PET-OMAD-S (machine-learned potential) predicts that cubic Ga3Li (space group Pm-3m, No. 221) has a longitudinal acoustic velocity (polycrystalline average) of 3.924 km/s, a shear sound speed (polycrystalline) of 1.708 km/s and an elastic Debye temperature θ_D of 228.6 K.
Experimentally, BiPdSe (P213) has a Debye temperature of 186 K (calorimetric, low-temperature heat capacity). PET-OMAD-S (machine-learned potential) predicts that padmaite (BiPdSe) has a longitudinal acoustic velocity (polycrystalline average) of 3.619 km/s, a shear sound speed (polycrystalline) of 1.752 km/s and an elastic Debye temperature θ_D of 209.0 K.
PBEsol predicts that antifluorite Li2S (+1.5% shear strain between [110] and [001]) has a longitudinal acoustic velocity (polycrystalline average) of 7.176 km/s, a shear sound speed (polycrystalline) of 4.463 km/s and an elastic Debye temperature θ_D of 592.9 K.
In experiments on CdS (P63mc), the longitudinal speed of sound is 4.5 km/s (single crystal, 300 K, piezoelectrically active mode) and the Debye temperature is 215 K (from elastic constants, low-temperature limit, T = 0). In experiments on CdS (wurtzite, P63mc), the transverse speed of sound is 1.84 km/s. PET-OMAD-S (machine-learned potential) gives hawleyite (CdS) a longitudinal acoustic velocity (polycrystalline average) of 4.114 km/s, a shear sound speed (polycrystalline) of 1.845 km/s and an elastic Debye temperature θ_D of 212.7 K.
Experimentally, BAs (zincblende, F-43m) at ambient pressure has a Debye temperature of 800 K. PET-OMAD-S (machine-learned potential) gives cubic BAs (space group F-43m) (at 12 GPa) a longitudinal acoustic velocity (polycrystalline average) of 7.759 km/s, a shear sound speed (polycrystalline) of 4.568 km/s and an elastic Debye temperature θ_D of 647.1 K.
PET-OMAD-S (machine-learned potential) predicts that cubic GaRe3 (space group Pm-3n, No. 223) has a longitudinal acoustic velocity (polycrystalline average) of 4.678 km/s, a shear sound speed (polycrystalline) of 2.077 km/s and an elastic Debye temperature θ_D of 287.0 K.
When Mg2Ge (Fm-3m) is measured, the Debye temperature is 488 K (calorimetric, specific heat). PET-OMAD-S (machine-learned potential) predicts that antifluorite Mg2Ge (space group Fm-3m) has a longitudinal acoustic velocity (polycrystalline average) of 5.526 km/s, a shear sound speed (polycrystalline) of 3.357 km/s and an elastic Debye temperature θ_D of 397.6 K.
Experiment gives MgPdSb (F-43m) a Debye temperature of 282 K (polycrystal, calorimetric, low-temperature heat capacity). PET-OMAD-S (machine-learned potential) gives half-Heusler MgPdSb (space group F-43m) a longitudinal acoustic velocity (polycrystalline average) of 4.221 km/s, a shear sound speed (polycrystalline) of 2.029 km/s and an elastic Debye temperature θ_D of 248.1 K.